As2Ga3P [P3m1]; DFT (PBE); elastic modulus C33 140.8 GPa; elastic modulus C44 39.11 GPa; Poisson's ratio (Voigt–Reuss–Hill average) 0.228; empirical Vickers hardness estimate 6.646 GPa; longitudinal acoustic velocity (polycrystalline average) 5.127 km s⁻¹; polycrystalline transverse sound velocity 3.045 km s⁻¹
Al2GaInP4 [P-4m2]; r2SCAN meta-GGA; elastic modulus C33 124.3 GPa; elastic modulus C44 60.87 GPa; Poisson's ratio (Voigt–Reuss–Hill average) 0.261; empirical Vickers hardness estimate 7.211 GPa; longitudinal acoustic velocity (polycrystalline average) 6.517 km s⁻¹; polycrystalline transverse sound velocity 3.705 km s⁻¹
β-indium monoselenide; optB88-vdW; elastic modulus C33 34.48 GPa; elastic modulus C44 7.56 GPa; Poisson's ratio (Voigt–Reuss–Hill average) 0.285
ordered In0.5Al0.5As [P3m1]; DFT (PBE); elastic modulus C33 119.8 GPa; elastic modulus C44 25.38 GPa; Poisson's ratio (Voigt–Reuss–Hill average) 0.271; empirical Vickers hardness estimate 4.640 GPa; longitudinal acoustic velocity (polycrystalline average) 4.618 km s⁻¹; polycrystalline transverse sound velocity 2.589 km s⁻¹
Ge3C [P-4m2]; DFT (PBE); elastic modulus C33 168.8 GPa; elastic modulus C44 79.03 GPa; Poisson's ratio (Voigt–Reuss–Hill average) 0.223; empirical Vickers hardness estimate 9.450 GPa; longitudinal acoustic velocity (polycrystalline average) 5.689 km s⁻¹; polycrystalline transverse sound velocity 3.397 km s⁻¹
GaH12Sc3 [R-3m]; DFT (PBEsol); elastic modulus C33 66.12 GPa; elastic modulus C44 1.74 GPa; Poisson's ratio (Voigt–Reuss–Hill average) 0.358; longitudinal acoustic velocity (polycrystalline average) 4.982 km s⁻¹; polycrystalline transverse sound velocity 2.345 km s⁻¹; Debye temperature Θ_D from the average sound velocity 312.8 K
GeSSe [P3m1]; DFT-LDA; elastic modulus C33 33.48 GPa; elastic modulus C44 11.65 GPa
Cl6PbZn [R-3]; DFT (PBE); elastic modulus C33 49.67 GPa; elastic modulus C44 15.67 GPa; Poisson's ratio (Voigt–Reuss–Hill average) 0.246; longitudinal acoustic velocity (polycrystalline average) 3.011 km s⁻¹; polycrystalline transverse sound velocity 1.747 km s⁻¹; Debye temperature Θ_D from the average sound velocity 195.3 K
Pb2CdS3 [P-3m1]; RPBE; elastic modulus C33 84.26 GPa; elastic modulus C44 28.33 GPa; Poisson's ratio (Voigt–Reuss–Hill average) 0.311; longitudinal acoustic velocity (polycrystalline average) 3.585 km s⁻¹; polycrystalline transverse sound velocity 1.878 km s⁻¹; Debye temperature Θ_D from the average sound velocity 211.0 K
tungsten telluride (WTe2) [R3m]; rev-vdW-DF2; elastic modulus C33 40.76 GPa; elastic modulus C44 16.94 GPa; Poisson's ratio (Voigt–Reuss–Hill average) 0.205
SSe3WZr [P3m1]; GFN1-xTB (tight binding); elastic modulus C33 71.06 GPa; elastic modulus C44 7.11 GPa; Poisson's ratio (Voigt–Reuss–Hill average) 0.318
stishovite (silicon dioxide) [P4_2/mnm]; BLYP; elastic modulus C33 643.2 GPa; elastic modulus C44 219.2 GPa; Poisson's ratio (Voigt–Reuss–Hill average) 0.198; longitudinal acoustic velocity (polycrystalline average) 11.15 km s⁻¹; polycrystalline transverse sound velocity 6.839 km s⁻¹; Debye temperature Θ_D from the average sound velocity 1109 K; vs lab value: C33 = 776 GPa (stishovite (rutile structure), 298 K), C44 = 252 GPa (stishovite (rutile structure), 298 K), Poisson's ratio = 0.217 (stishovite, 298 K, isotropic aggregate average from single-crystal elastic constants), longitudinal speed of sound = 11.78 km/s (stishovite, polycrystal, 298 K, ultrasonic interferometry), transverse speed of sound = 7.12 km/s (stishovite, polycrystal, 298 K, ultrasonic interferometry), Debye temperature = 1217 K (stishovite, from elastic constants, from room-temperature mean sound velocity)
ordered W0.75Mo0.25O3 [P4/mmm]; DFT (PBEsol); elastic modulus C33 631.1 GPa; elastic modulus C44 67.70 GPa; Poisson's ratio (Voigt–Reuss–Hill average) 0.275; longitudinal acoustic velocity (polycrystalline average) 8.055 km s⁻¹; polycrystalline transverse sound velocity 4.486 km s⁻¹; Debye temperature Θ_D from the average sound velocity 620.6 K
gray selenium; DFT (PBEsol) (remark: doubtful: it relaxed to a cell whose proportions differ from the given one's by over 8%); elastic modulus C33 105.3 GPa; elastic modulus C44 39.73 GPa; Poisson's ratio (Voigt–Reuss–Hill average) 0.224; vs lab value: C33 = 76.1 GPa (trigonal, single crystal, 298 K), C44 = 18.3 GPa (single crystal), Poisson's ratio = 0.27 (trigonal, isotropic value calculated from elastic data)
chalcopyrite silver gallium diselenide; DFT (PBE); elastic modulus C33 57.37 GPa; elastic modulus C44 14.94 GPa; Poisson's ratio (Voigt–Reuss–Hill average) 0.377; longitudinal acoustic velocity (polycrystalline average) 3.619 km s⁻¹; polycrystalline transverse sound velocity 1.611 km s⁻¹; Debye temperature Θ_D from the average sound velocity 181.8 K; vs lab value: C33 = 70.7 GPa (inelastic neutron scattering), C44 = 21.2 GPa (inelastic neutron scattering), Debye temperature = 156 K (chalcopyrite)
GaAlN2 [P3m1]; PBEsol+D3; elastic modulus C33 392.0 GPa; elastic modulus C44 96.30 GPa; Poisson's ratio (Voigt–Reuss–Hill average) 0.263; empirical Vickers hardness estimate 17.01 GPa; longitudinal acoustic velocity (polycrystalline average) 8.589 km s⁻¹; polycrystalline transverse sound velocity 4.868 km s⁻¹
wurtzite magnesium telluride; DFT-LDA; elastic modulus C33 60.24 GPa; elastic modulus C44 10.09 GPa; Poisson's ratio (Voigt–Reuss–Hill average) 0.364; longitudinal acoustic velocity (polycrystalline average) 3.740 km s⁻¹; polycrystalline transverse sound velocity 1.728 km s⁻¹; Debye temperature Θ_D from the average sound velocity 181.6 K
AlGa2Sb3 [P3m1]; r2SCAN meta-GGA; elastic modulus C33 110.4 GPa; elastic modulus C44 29.76 GPa; Poisson's ratio (Voigt–Reuss–Hill average) 0.243; empirical Vickers hardness estimate 5.062 GPa; longitudinal acoustic velocity (polycrystalline average) 4.422 km s⁻¹; polycrystalline transverse sound velocity 2.575 km s⁻¹
MgAlCH [P4/mmm]; RPBE; elastic modulus C33 235.3 GPa; elastic modulus C44 72.75 GPa
C2NbSi [P6_3mc]; DFT (PBEsol); elastic modulus C33 334.3 GPa; elastic modulus C44 63.43 GPa
ordered Si0.75Ge0.25O2 [R-3]; DFT (PBEsol); elastic modulus C33 549.8 GPa; elastic modulus C44 233.9 GPa; Poisson's ratio (Voigt–Reuss–Hill average) 0.234; longitudinal acoustic velocity (polycrystalline average) 10.59 km s⁻¹; polycrystalline transverse sound velocity 6.245 km s⁻¹; Debye temperature Θ_D from the average sound velocity 1044 K
2H-SiC [P63mc]; optB88-vdW; elastic modulus C33 538.6 GPa; elastic modulus C44 154.2 GPa; Poisson's ratio (Voigt–Reuss–Hill average) 0.157; empirical Vickers hardness estimate 28.43 GPa; longitudinal acoustic velocity (polycrystalline average) 12.09 km s⁻¹; polycrystalline transverse sound velocity 7.710 km s⁻¹; vs lab value: SiC (6H, P63mc): Poisson's ratio = 0.17; SiC (phase not stated): Knoop hardness = 2480 kgf/mm² (nominal value), longitudinal speed of sound = 12200 m/s (ceramic, density 3.1 g/cm3, acoustic microscopy pulse echo), transverse speed of sound = 7.74 km/s (ceramic, SiC-B grade, density 3.23 g/cm3)
Pb3Si [P3m1]; DFT (PBEsol); elastic modulus C33 49.67 GPa; elastic modulus C44 6.34 GPa
Al3As2P [P3m1]; r2SCAN meta-GGA; elastic modulus C33 163.4 GPa; elastic modulus C44 41.80 GPa; Poisson's ratio (Voigt–Reuss–Hill average) 0.255; empirical Vickers hardness estimate 7.159 GPa; longitudinal acoustic velocity (polycrystalline average) 6.624 km s⁻¹; polycrystalline transverse sound velocity 3.798 km s⁻¹
BaF6GaLi [P312]; DFT (PBE); elastic modulus C33 81.73 GPa; elastic modulus C44 30.60 GPa
lithium gallium sulfide (LiGaS2) [P3m1]; DFT (PBEsol); elastic modulus C33 62.01 GPa; elastic modulus C44 11.65 GPa
ordered Cd0.5Mg0.5 [P-6m2]; DFT-LDA; elastic modulus C33 105.1 GPa; elastic modulus C44 21.68 GPa; Poisson's ratio (Voigt–Reuss–Hill average) 0.348; longitudinal acoustic velocity (polycrystalline average) 3.731 km s⁻¹; polycrystalline transverse sound velocity 1.801 km s⁻¹; Debye temperature Θ_D from the average sound velocity 219.7 K
BaCu2Se2 [I4/mmm]; DFT (PBEsol); elastic modulus C33 103.1 GPa; elastic modulus C44 17.80 GPa; Poisson's ratio (Voigt–Reuss–Hill average) 0.334; longitudinal acoustic velocity (polycrystalline average) 3.796 km s⁻¹; polycrystalline transverse sound velocity 1.896 km s⁻¹; Debye temperature Θ_D from the average sound velocity 231.1 K
Ba2NbO6Zr [P4/mmm]; DFT (PBEsol); elastic modulus C33 331.5 GPa; elastic modulus C44 81.83 GPa
Cd2MgS2Se [P3m1]; DFT (PBEsol); elastic modulus C33 89.33 GPa; elastic modulus C44 14.08 GPa; Poisson's ratio (Voigt–Reuss–Hill average) 0.366; longitudinal acoustic velocity (polycrystalline average) 4.266 km s⁻¹; polycrystalline transverse sound velocity 1.962 km s⁻¹; Debye temperature Θ_D from the average sound velocity 224.6 K
wurtzite gallium(III) nitride [P6_3mc]; DFT-LDA; elastic modulus C33 410.8 GPa; elastic modulus C44 96.32 GPa; Poisson's ratio (Voigt–Reuss–Hill average) 0.265; empirical Vickers hardness estimate 17.10 GPa; longitudinal acoustic velocity (polycrystalline average) 7.512 km s⁻¹; polycrystalline transverse sound velocity 4.251 km s⁻¹; vs lab value: C33 = 398 GPa (wurtzite, single crystal, bulk), C44 = 103 GPa (wurtzite), Poisson's ratio = 0.183 (298 K), Knoop hardness = 10.8 GPa (wurtzite, 300 K), longitudinal speed of sound = 8 km/s (wurtzite), transverse speed of sound = 4.44 km/s (from the single-crystal elastic constants)
aluminum nitride (AlN) [P-6m2]; vdW-DF-C09; elastic modulus C33 66.65 GPa; elastic modulus C44 44.46 GPa